Simulation summary

With DFT-HSE06, we obtain for the rubidium bismuth bromide Rb3BiBr6 (P42/m) a computed minimum direct band gap of 4.32 eV.
With DFT-HSE06, we obtain for Rb2PbF6 (P-3m1) a computed minimum direct band gap of 5.68 eV and a computed energy gap including spin-orbit interaction of 5.67 eV.
Calculations on SiBr2Cl4 (C2) with DFT-HSE06 yield a computed minimum direct band gap of 2.02 eV.
Calculations on the manganese tin sulfide Mn2SnS4 (Cmmm) with DFT-HSE06 yield a computed minimum direct band gap of 1.86 eV.
With DFT-r2SCAN, we obtain for Sm3SbO7 (Cmcm) (remark: 4f levels left out) a computed minimum direct band gap of 3.87 eV.
Calculations on I3Cl (Pmmn) with DFT-HSE06 yield a computed minimum direct band gap of 2.14 eV.
With DFT-HSE06, we obtain for K2Ca(CO3)2 (R-3m) a computed minimum direct band gap of 6.35 eV.
Calculations on BeB2S4 (P42/m) with DFT-r2SCAN yield a computed minimum direct band gap of 3.05 eV.
With DFT-r2SCAN, we obtain for AgTaWO6 (Imm2) a computed minimum direct band gap of 2.95 eV.
With DFT-HSE06, we obtain for strontium zinc oxide (Pnma) a computed minimum direct band gap of 3.85 eV, a density of 5.56 g/cm^3 and a decomposition energy (negative if stable) of 0 meV atom⁻¹. When SrZnO2 (Pnma) is measured, the band gap is 3.95 eV (nanostructure, optical absorption edge).
With DFT-HSE06, we obtain for gallium antimonate (P21/c) a computed minimum direct band gap of 3.20 eV, a density of 6.56 g/cm^3 and a decomposition energy (negative if stable) of -100 meV atom⁻¹. Experiment gives GaSbO4 (tetragonal, P42/mnm) a density of 6.57 g/cm³.
With DFT-PBEsol, we obtain for elpasolite-type K2NaGaF6 (Fm-3m) a computed minimum direct band gap of 6.18 eV.
With DFT-HSE06, we obtain for CuGaBr4 (P-42c) a computed minimum direct band gap of 3.34 eV.
With DFT-HSE06, we obtain for the silver gold iodide AgAuI2 (C2) a computed minimum direct band gap of 2.98 eV.
Calculations on PNS (I212121) with DFT-HSE06 yield a computed minimum direct band gap of 3.74 eV.
With DFT-HSE06, we obtain for Ga3AsP2 (Imm2) a computed minimum direct band gap of 2.26 eV.
Calculations on PdBr2 (Pnnm) with HSE06+D3 yield a computed minimum direct band gap of 2.26 eV and a density of 5.68 g/cm^3. Experiment gives PdBr2 (amorphous) a density of 5.173 g/cm³ (288 K).
With DFT-HSE06, we obtain for Rb2KGe3Cl9 (P-1) a computed minimum direct band gap of 4.57 eV.
With DFT-HSE06, we obtain for Hf2(CN2)N2 (P-3m1) a computed minimum direct band gap of 3.87 eV.
With DFT-HSE06, we obtain for K4H3Cl (Pm-3m) a computed minimum direct band gap of 4.39 eV.
With r2SCAN+rVV10, we obtain for BrCl2 (Cmce) a computed minimum direct band gap of 1.93 eV.
With DFT-HSE06, we obtain for the lithium thorium nitride Li2ThN2 (P-3m1) a computed minimum direct band gap of 3.44 eV, a density of 7.08 g/cm^3 and a decomposition energy (negative if stable) of -116 meV atom⁻¹. In the lab, Li2ThN2 (P-3) shows a density of 6.98 g/cm³ (X-ray density).
Calculations on Na5(HPO4)(PO4) (Cm) with DFT-HSE06 yield a computed minimum direct band gap of 5.63 eV.
Calculations on the gold rhodium oxide AuRhO2 (P63/mmc) with DFT-HSE06 yield a computed minimum direct band gap of 2.55 eV.